Calculated properties

Within DFT-r2SCAN, LiAlSnS4 [No. 82] is found to have a hole mass in the heaviest direction of 3.43 mₑ, a holes' distance to the next band at their edge of 0.44 eV, a least vertical distance from the electrons' band to the next, near its edge of 0.91 eV, a holes' least distance to the next band, among the states near their edge of 0.17 eV, a distance from the electrons' edge to the other spin's of 0.00 eV and a distance from the holes' edge to the other spin's of 0.00 eV. Within DD-r²SCANH with spin-orbit coupling, LaIrS3 [No. 63] is found to have an excess of the least direct gap over the band gap by DD-r2SCANH of 0.06 eV. Within DFT-r2SCAN, Hf6SbTe [No. 5] is found to have a density of 12.40 g/cm³, an energy above competing phases of 17 meV/atom, a cohesive energy of 5.79 eV/atom and a states at Fermi level of 0.59 per eV per atom. Within DFT-r2SCAN, Ra2IBrF2 [No. 99] (temperature: 300) is found to have a share of the heat-carrying phonons' scattering that is by four-phonon collisions at 300 K by the Boltzmann equation in r2SCAN of 17 % and a free path beyond which half of the heat is carried at 300 K by the Boltzmann equation in r2SCAN of 9.3 nm. Within DFT-r2SCAN, Na3TeF [P63/mmc] is found to have a volume of 20.8 Å³/atom. Within r²SCAN+rVV10, Cs3Te4Cl2 [Cmmm] (no spin) is found to have a volume of 37.1 Å³/atom. Measurements on Sb2Se3 (Pnma) find a volume of 27.09 Å³/atom (diffraction). Within r²SCAN+rVV10, Sb2Se3 [No. 186] is found to have a volume of 35.7 Å³/atom. Within a calculation of effective masses (r²SCAN on HSE06's structure, without spin-orbit coupling), Ra2CdWO6 [No. 225] is found to have a mean hole mass in r2SCAN of 1.00 mₑ, a density-of-states mass of the electrons of 3.67 mₑ, an electron mass in the lightest direction of 1.79 mₑ, an electron mass in the heaviest direction of 1.79 mₑ, an electrons' distance to the next band at their edge of 0.87 eV and a density-of-states mass of the holes of 8.63 mₑ. Within DFT-HSE06, GaSbH2Cl2 [Imm2] is found to have a computed least direct gap of 3.10 eV. Within r²SCAN, quasi-harmonic to first order, Fe4ZnB4 [Immm] is found to have a mean linear thermal expansion at 300 K by r2SCAN of 8.7 10⁻⁶/K, a mean linear thermal expansion from 300 to 1000 K by r2SCAN of 10.2 10⁻⁶/K, a mean Grüneisen parameter at 300 K by r2SCAN of 1.53 and a thermal pressure coefficient at 300 K by r2SCAN of 5.42 MPa/K. Within DFT-r2SCAN, SrHgSn [No. 186] is found to have a share of sunlight that a flat surface absorbs of 42 %, a plasmonic quality −ε1/ε2 at 555 nm of 0.33, a reflectance at 555 nm of 67 %, a transmittance of daylight through a film 10 nm thick of 14 %, a contrast of the reflectance between polarisations at 555 nm of 7 points and a ratio of the second-greatest to the greatest of the three principal plasma energies of 1. Within r²SCAN+D4, NbSeBr [No. 160] is found to have a mean electron mass within the layers of 0.90 mₑ. Within linear response in r²SCAN, SrCaRh4 [No. 216] is found to have an electron-phonon coupling λ of 2.15. Ca2(CO3)F2 [Pbcn] was studied in DFT-HSE06, where its computed band gap equals 7.39 eV. Within DFT-PBE, PdCuZn2 [No. 225] is found to have a volume of 13.8 Å³/atom. SbBO3 [No. 7] was studied in DFT-HSE06, where its computed band gap equals 4.64 eV. Within r²SCAN, of the electrons alone, at long wavelengths, Zr2Te4O11Br2 [P-1] is found to have a birefringence of 0.240 and a refractive index of 2.154. Within DD-r²SCANH, Sc2O3 [No. 167] is found to have an excess of the least direct gap over the band gap by DD-r2SCANH of 0.16 eV. SrNiGa3 [No. 63] was studied in DFT-r2SCAN, where its density equals 6.24 g/cm³, its energy above competing phases equals 57 meV/atom, its cohesive energy equals 3.47 eV/atom and its states at Fermi level equals 0.31 per eV per atom. YbCd3 [No. 194] was studied in BEEF-vdW, where its volume equals 25.7 Å³/atom. Mg2ScSbO6 [R3] was studied in DFT-r2SCAN, where its formation energy equals -2.73 eV/atom. Within DFT-HSE06, ZnBeSe2 [No. 26] is found to have a computed least direct gap of 3.42 eV, a density of 4.83 g/cm³ and an energy above competing phases of 27 meV/atom. Within r²SCAN+rVV10, averaged at 300 K, Ag2GaSe2I [Cc] is found to have a mean hole mass of 0.69 mₑ. Sc2B2O5F2 [I-42m] was studied in DFT-HSE06, where its computed band gap equals 6.47 eV. Cu4Zn3Ge [No. 229] was studied in DFT-r2SCAN, where its computed band gap equals 0.00 eV. Within r²SCAN+U, MgVO2 [No. 123] is found to have a magnetic moment of 0.00 μB/atom. Li3CuGeS4 [P-42m] was studied in DFT-HSE06, where its computed least direct gap equals 1.64 eV. Within r²SCAN+rVV10, Lu2Te [No. 166] is found to have a formation energy of -0.73 eV/atom. Sc3RuC4 [No. 71] (wavelength: 633, thickness: 10) was studied in r²SCAN, from the optical spectrum, where its plasma energy of the free electrons equals 3.05 eV. Within DFT-r2SCAN, NaPtB [No. 194] is found to have a volume of 16.9 Å³/atom. baddeleyite-type TaON was studied in DFT-r2SCAN, where its density equals 10.95 g/cm³, its energy above competing phases equals -53 meV/atom and its cohesive energy equals 7.37 eV/atom. Zr2Be3Si [Pmmn] was studied in phonons alone in r²SCAN, at 300 K, where its mean free path of electrons at 300 K in r2SCAN equals 6.4 nm.